Computed values

DFT (r2SCAN) predicts that Bi2AlRuO6 in R3 (superlattice with 1/1 periodicity) has a calculated energy band gap of 0.00 eV.
DFT-PBE predicts that TaWSiGe in Pmm2 (superlattice with 1/1 periodicity) has an average volume per atom of 16.1 Å3/atom.
r²SCAN+D3(BJ) predicts that a two-dimensional crystal of GaS (2L, parallel, top-layer S over bottom-layer Ga) has a lattice parameter a of 3.576 Å, an average distance from each atom to its closest neighbor of 2.327 Å, a thickness t measured between outermost atomic centres of 12.37 Å and a distance between the centres of the two layers of 7.781 Å.
PET-OMat-S (machine-learned potential) gives Fe2Co2PdPtNi2 in Pmmm (superlattice with 1/1 periodicity) a K0 of 181 GPa.
DFT-PBEsol predicts that half-Heusler HfPdSn in F-43m has a reciprocal of the direction-averaged inverse hole effective mass of 0.507 mₑ.
DFT-PBEsol predicts that PdRh in P-3m1 (superlattice with 3/3 periodicity) has a ρλ along the c-axis of 7.345 10⁻¹⁶ Ω m².
PBE0+D3(BJ)-ATM predicts that a two-dimensional crystal of InGaTe2 has a calculated energy band gap of 2.77 eV.
hybrid DFT (HSE06) predicts that a two-dimensional crystal of PtSSe (two monolayers stacked with a 180° twist, selenium above selenium) (remark: doubtful) has an electron affinity of 5.09 eV.
r²SCAN+rVV10 gives a two-dimensional crystal of SnS2 (2L, θ = 0°, S aligned over a deeper S atom) an electron affinity of 5.24 eV.
PET-OMAD-S (machine-learned potential) gives NbWCN in Pmm2 a heat of formation of -0.75 eV atom⁻¹.
DFT (LDA) predicts that InGaP2 in Pmc21 (superlattice with 1/1 periodicity) has a reciprocal of the direction-averaged inverse hole effective mass of 0.197 mₑ.
DFT-PBEsol predicts that Ga4P2AsSb in I-4 has an average volume per atom of 22.6 Å3/atom.
MS2 gives Pt an average volume per atom of 14.9 Å3/atom. In experiments on Pt (Fm-3m), the volume is 15.08 Å³/atom (diffraction).
DFT (r2SCAN) gives a two-dimensional crystal of MoS2 (bilayer, 180° twist, S on top of Mo) an electron affinity of 4.26 eV.
PBE+D3(BJ) predicts that Mg2Zn2S3Te in Pmm2 (remark: doubtful: it includes the strain energy of another functional's geometry) has a heat of formation of -0.98 eV atom⁻¹.
hybrid DFT (HSE06) gives Fe2SbSe in P-6m2 a maximum local spin moment of 2.569 Bohr magnetons.
MACE-MPA-0+D3(BJ) (machine-learned potential) predicts that MgZnCd2Se4 in Pc (superlattice with 2/2 periodicity) has an average volume per atom of 26.6 Å3/atom.
DFT-PBEsol predicts that Pt3SnPbTeS in R3m (superlattice with 1/1 periodicity) (remark: doubtful: it relaxed to a cell whose proportions differ from the given one's by over 8%) has a heat of formation of -0.27 eV atom⁻¹.
DFT-PBEsol gives NiIr in Pmmm (superlattice with 3/3 periodicity) a magnetic moment per atom of 0.21 μ_B/atom.
DFT-PBEsol predicts that rutile VO2 in P42/mnm has an average volume per atom of 9.6 Å3/atom. In experiments on VO2 (P42/mnm), the volume is 9.77 Å³/atom (diffraction).
hybrid DFT (HSE06) gives a two-dimensional crystal of Zn2PBr (bilayer, 180° twist, Br on top of P) a calculated Eg^dir of 1.031 eV.
SevenNet-l3i5 (machine-learned potential) predicts that CaPbCl4 in R-3m (superlattice with 1/1 periodicity) has a heat of formation of -1.78 eV atom⁻¹.
PBE+D3(BJ) predicts that a sheet of BiSbTe3 has an electron affinity of 4.23 eV.
r²SCAN+D3(BJ) gives CaH2 in Fm-3m an average volume per atom of 13.0 Å3/atom. Measurements on CaH2 (Pnma) find a volume of 12.23 Å³/atom (293 K, diffraction).